DFT results

According to MEAM (force field), B1 aluminum nitride(110) (21.5 Å thick) has a surface energy of 2.70 J/m2. According to PBE, Ta2WCN2 in Amm2 has a volume of 11.5 Å³/atom. According to PBEsol, a (100) thin film of PdNiInSb (roughly 7 angstroms thick, using the ordered phase's crystallographic axes, outermost indium atoms replaced by gallium) has a theoretical band gap of 0.00 eV. According to LDA, carbon incorporated on the nitrogen sublattice (C_N) in Zr2N in P42/mnm (on 1 of 8 sublattice sites) (remark: doubtful: it includes the strain energy of another functional's geometry) has a substitution energy of 2.80 eV. At the PBEsol level, CdMnTi2O6 in Pc (remark: not the ground state) shows a largest spin moment on one atom of 3.947 μB. At the PBEsol level, tin incorporated on the hafnium sublattice (Sn_Hf) in ε-hafnium dihydride (on 1 of 16 sublattice sites) shows a density of states within about 0.4 eV of the Fermi level of 0.239 states/eV per atom. At the r2SCAN level, ZrSn3O8 in I-42m shows a formation energy of -2.21 eV/atom. According to PBEsol, a neutral cobalt vacancy (V_Co) in ThCoSi3 in I4mm (25-atom supercell, referenced to the pure elements) has a formation energy of 3.04 eV. At the PBEsol level, cotunnite-type calcium hydride(010) (7.1 Å thick) shows a distance between the film's outermost nuclei of 5.961 Å and a shortest distance between two atoms of 2.121 Å. According to r²SCAN+rVV10, fcc cobalt has a density of states within about 0.4 eV of the Fermi level of 0.715 states/eV per atom, a spin polarisation near the Fermi level of -68.08 % and a largest spin moment on one atom of 1.858 μB. As measured, Co (cubic close-packed (fcc), nanocrystalline, Fm-3m) has an ordered moment of 1.8 μB (film, 21.6 nm, for Co, 300 K, SQUID magnetometry). According to EAM (force field), L11 NiCu(10-10) (5.6 Å thick) has a surface energy of 1.82 J/m2. At the MACE-MPA-0 (machine-learned potential) level, ThPb(11-20) in R-3m (3.5 Å thick) shows a surface energy of 0.93 J/m2. According to PBEsol, TiSiN2O in Cc (remark: doubtful) has an electron effective mass of 4.54 m_e. At the WC level, rock-salt tin arsenide(001) in Fm-3m (11.4 Å thick) (remark: doubtful) shows a density of states within about 0.2 eV of the Fermi level of 0.492 states/eV per atom. According to r2SCAN, Fe2P-type Pd2Ge(10-10) (17.4 Å thick) has a density of states within about 0.2 eV of the Fermi level of 0.252 states/eV per atom. At the PBEsol level, indium incorporated on the iridium sublattice (In_Ir) in pyrite-type iridium oxide (on 1 of 8 sublattice sites) shows a substitution energy of -1.27 eV. At the PBE level, YInAlN3 in Cm shows an electron effective mass of 0.34 m_e. According to PBE0@PBE, Hf2N2O(001) in C2/c (7.2 Å thick) has a theoretical band gap of 4.98 eV. At the PBEsol level, TiGeSi(110) in F222 (6.3 Å thick) shows a work function of 4.67 eV. At the rSCAN level, h-BN-type magnesium oxide(10-10) (9.1 Å thick) shows an ionization potential of 5.61 eV. In the lab, MgO (Fm-3m) shows an ionisation energy of 6.7 eV (MIES). At the PBE level, HgTaO3 in Pm-3m shows a lattice constant a of 4.041 Å. According to HSE06@PBE, a neutral Mg-on-Zn antisite in MgHgZnTe3 in P3m1 (24-atom cell) has a theoretical widest gap near the Fermi level of 1.307 eV and a theoretical gap between filled and empty levels of 1.307 eV. At the SevenNet-l3i5 (machine-learned potential) level, phosphorus incorporated on the oxygen sublattice (P_O) (site 4 of 4) in Y2TaNbO8 in C2 (on 1 of 16 sublattice sites) shows a substitution energy of 6.40 eV. According to PBEsol, manganese incorporated on the iron sublattice (Mn_Fe) (14-fold site) in Fe6Al2C in P4/mmm (on 1 of 24 sublattice sites) has a density of states within about 0.4 eV of the Fermi level of 0.836 states/eV per atom, a spin polarisation near the Fermi level of -39.42 %, a net spin moment of the cell of 39.57 μB and a largest spin moment on one atom of 2.214 μB.